DFT results

1. NaLiSiO₃ [Cc]: DD-r2SCANH calculated bandgap 8.9 eV
2. dipotassium acetylide (K₂C₂) [Pnma]: HSE06 calculated bandgap 5.1 eV
3. CsLaSe₂ [R3̄m]: DD-r2SCANH with spin-orbit coupling calculated bandgap 3.4 eV
4. TlSbTeSe [Pm], start: r²SCAN: GW (G0W0 from r2SCAN) calculated bandgap 0.6 eV
5. tantalum dioxide chloride (TaO₂Cl) [P4/mmm]: HSE06 calculated bandgap 3.9 eV
6. YSc₂UO₆ [Pmc2₁]: r2SCAN+U calculated bandgap 1.6 eV
7. RbBi2F7 [P-1]: PBE calculated bandgap 4.2 eV
8. Cs₃Ca₂Br₄Cl₃ [I4/mmm]: DD-r2SCANH with spin-orbit coupling calculated bandgap 7.6 eV
9. terbium scandate (TbScO₃) [R3̄]: r²SCAN (remark: 4f levels left out) calculated bandgap 4.9 eV; vs expt.: TbScO3 (Pnma): band gap 5.61 eV (film, ellipsometry)
10. Sr₂RhH₅ [I4mm]: HSE06 calculated bandgap 1.1 eV
11. LiPtAl₂ [Fm3̄m]: PBE calculated bandgap 0.0 eV
12. Na₄FeOF₄ [I4/mmm]: HSE06 calculated bandgap 3.1 eV
13. Na₅TlS₄ [I4̄2d]: r²SCAN calculated bandgap 1.5 eV
14. barium fluorogermanate (BaGeF₆) [R3̄]: HSE06 calculated bandgap 8.7 eV
15. RbCaCl3 [Cmcm]: HSE06 calculated bandgap 6.8 eV
16. Rb₃YCl₆ [R3̄c]: HSE06 calculated bandgap 6.6 eV
17. CaHf₃Se₆Cl₂ [R3̄m]: r2SCAN+rVV10 calculated bandgap 1.0 eV
18. BaCdS₂ [P3m1]: HSE06 calculated bandgap 2.3 eV
19. TeO3 [R-3c]: r2SCAN+U calculated bandgap 2.0 eV; vs expt.: band gap 3.25 eV (VF3-type rhombohedral (phase I, beta-TeO3), powder)
20. mullite-type Bi₂Al₄O₉: HSE06 calculated bandgap 4.2 eV
21. SrAu₂Sn₂ [I4/mmm]: r²SCAN calculated bandgap 0.0 eV
22. Gd₂ZnSb₄ [P4̄m2]: r2SCAN+rVV10 calculated bandgap 0.0 eV
23. Rb₅Br₇ [P2/m]: r²SCAN calculated bandgap 2.7 eV
24. CaMgSn [Pnma]: HSE06 calculated bandgap 0.0 eV
25. CuAuI4 [C2/c]: HSE06 calculated bandgap 1.2 eV
26. zinc monosulfide (ZnS) [I4̄3d]: HSE06 calculated bandgap 3.0 eV; vs expt.: ZnS (zincblende, F-43m): band gap 3.68 eV (300 K)
27. Bi₂Si₂O₇ [P1̄]: DD-r2SCANH with spin-orbit coupling calculated bandgap 5.5 eV
28. Li₉Cu₂O₂F₇ [I4/mmm]: r2SCAN+rVV10 calculated bandgap 0.2 eV
29. CsScF₄ [P4/mmm]: r²SCAN calculated bandgap 6.6 eV
30. CuTeSeCl [P2₁/c]: HSE06 calculated bandgap 1.8 eV
31. rubidium magnesium hydride (RbMgH₃) [P6₃/mmc]: HSE06 calculated bandgap 4.0 eV
32. TlBiHgF₆ [P6̄]: HSE06 calculated bandgap 3.1 eV